Computed values

Calculations on a neutral O interstitial in TiZrSrBaO6 [F-43m] (30-atom cell, from the pure elements) with vdW-DF (remark: doubtful: it includes the strain energy of another functional's geometry) yield a defect formation energy of 3.71 eV.
Calculations on rhombohedral graphite (carbon) with rev-vdW-DF2 yield a V/N of 8.8 Å³ per atom. Measurements on it find a volume of 8.74 Å³/atom (diffraction).
With GGA-PBE, we obtain for the (0001) facet of C40 tantalum disilicide [P6222] (4.4 Å film) a specific surface energy of 2.15 J m⁻².
With HSE06@PBE, we obtain for the (11-20) facet of rubidium hexafluoroarsenate (RbAsF6) [R-3] (11.4 Å film) a computed energy band gap of 8.08 eV.
With GGA-PBEsol, we obtain for Cd3ZnSe2S2 [Pm] a mixing enthalpy with respect to Pmn21 Zn2SeS and Pmn21 Cd2SeS of 16.59 meV/atom.
With LAK, we obtain for NiMo2TiGe8 [Pm] an average DOS within approximately ±0.4 eV of the Fermi level of 0.312 states/eV per atom.
Calculations on the (100) surface of Co3Pd [Imm2] (5.1 Å film) with GGA-PBEsol yield a specific surface energy of 2.49 J m⁻².
With GGA-PBEsol, we obtain for a film with its surfaces parallel to the (010) planes of Al5Mg (about 7 Å thick ({110} on the underlying cubic axes), with In for the outermost Al) an electron work function of 3.85 eV.